Calculated properties

Crystal  Space group  System  Theory  Remark  Result  measured
barium zirconium borate (BaZr(BO3)2)  P-31c, trigonal  -  r²SCAN  -  volume 13.2 Å³ per atom  BaZr(BO3)2 (R3c): volume 13.07 Å³/atom (diffraction)
HoAgSe2  P21/c  -  r²SCAN  -  density 7.86 g/cm³; energy above competing phases 82 meV/atom  HoAgSe2 (tetragonal, AgYbS2 type, I41md): density 7.42 g/cm³ (X-ray)
CdGa4Sb4Se  R3m, rhombohedral  -  r2SCAN+rVV10  -  magnetic moment 0.00 μB per atom  -
KTl2Ag3S3  R-3c  -  r2SCAN+rVV10  -  volume 23.8 Å³ per atom  -
anti-CdCl2-type caesium oxide  R-3m, rhombohedral  -  HSE06  -  calculated least direct gap 2.93 eV  smallest direct gap 2.2 eV (powder, 4.2 K, optical absorption)
CsCo2NbO6  C2/m, monoclinic  -  r2SCAN+rVV10  -  volume 15.2 Å³ per atom  -
Ge5F12  P2_1/c, monoclinic  -  r2SCAN+rVV10  -  shear modulus 15 GPa; Young's modulus 37 GPa  -
LiCuMnF6  P4_2nm, tetragonal  -  r²SCAN  -  formation energy -2.58 eV per atom  -
Cu2Cd Laves phase  P63/mmc  -  r²SCAN  -  formation energy 0.00 eV per atom  Cu2Cd (MgZn2 type (C14), P63/mmc): formation enthalpy -6.4 kJ/mol (298 K)
NaFe3(SO4)2(OH)6  R-3m, rhombohedral  -  r2SCAN+rVV10  the magnetic order is undecided  magnetic moment 0.19 μB per atom  -
NaVH4  P4/mmm, tetragonal  -  r²SCAN  -  largest atomic moment 1.27 μB; magnetisation 0.00 T; size of the spin polarisation at Fermi level 0.0 %; lead of parallel spins over the best other order -125 meV per magnetic atom  -
Eu2HfO4  P2_1/c, monoclinic  -  PBE  -  formation energy -3.12 eV per atom  -
Y(AsF6)F2  P2/m, monoclinic  -  PBE  -  formation energy -2.85 eV per atom  -
Lu2ThWO8  I-4, tetragonal  -  HSE06  -  calculated band gap 4.39 eV  -
LuY3H6  F-43m, cubic  -  r²SCAN  -  largest atomic moment 0.13 μB; magnetisation 0.11 T; size of the spin polarisation at Fermi level 18 %; lead of parallel spins over the best other order 351 meV per magnetic atom  -
Ba2Bi2O2Se3  C2/m  -  G0W0 with spin-orbit coupling  -  calculated band gap 1.76 eV  -
sulvanite-type copper tantalum sulfide  -  -  r²SCAN  -  calculated band gap 2.09 eV  band gap 2.75 eV (powder, optical measurement)
α-ThSi2-type lanthanum disilicide  I4_1/amd, tetragonal  no spin  r²SCAN  -  bulk modulus 82 GPa  -
LiFe2Co4Al  P4/mmm  -  r²SCAN  -  magnetic moment 1.33 μB per atom  -
Pb(OH)4  Fdd2, orthorhombic  compare: mixture  PBE  -  volume in PBE 9.16 Å³ per atom; formation energy in PBE -0.892 eV per atom  -
ScVIr2  I4/mmm, tetragonal  -  PBE  -  largest atomic moment 1.08 μB; magnetisation 0.00 T; size of the spin polarisation at Fermi level 0.0 %; lead of parallel spins over the best other order -40 meV per magnetic atom  -
SrFeSi  P4/nmm, tetragonal  double counting: fixed, kelvin: 600  PBEsol+DMFT at 600 K with a fixed double counting, paramagnetic  -  paramagnet's gap by DMFT 0.0 eV; mass enhancement by DMFT 1.9; electronic heat capacity coefficient γ by DMFT, per formula unit 11.2 mJ/(mol K²); paramagnet's largest lasting local moment along one axis by DMFT 1.0 μB; largest instantaneous local moment along one axis by DMFT 2.01 μB  -
magnesium tin nitride (MgSnN2)  Pmc2_1, orthorhombic  -  r²SCAN  -  magnetic moment 0.00 μB per atom  -
ordered K0.5Li1.5Te  P4/nmm, tetragonal  -  r²SCAN  -  magnetic moment 0.00 μB per atom  -
NaMgAlF6  C2/m, monoclinic  -  r²SCAN  -  calculated band gap 8.19 eV  -
NiPd2Zn  P4/mmm, tetragonal  -  r²SCAN  -  volume 13.4 Å³ per atom  -
LiV4O5  I4/m, tetragonal  -  r²SCAN  -  volume 9.3 Å³ per atom  -
YNi4Si  P6/mmm, hexagonal  -  r²SCAN  -  volume 13.5 Å³ per atom  -
LiGaSi2O6  Aea2, orthorhombic  -  r²SCAN  -  volume 13.0 Å³ per atom  LiGaSi2O6 (P21/c): volume 10.03 Å³/atom (125 K, diffraction)
LiBO2  P21/c  -  PBE  -  volume 9.9 Å³ per atom  volume 9.26 Å³/atom (diffraction)
V3H5  P-3m1  no spin  r²SCAN  -  volume 6.7 Å³ per atom  -
(ICl3O)(Cl2)  Cm, monoclinic  -  HSE06+D3  -  calculated band gap 3.23 eV  -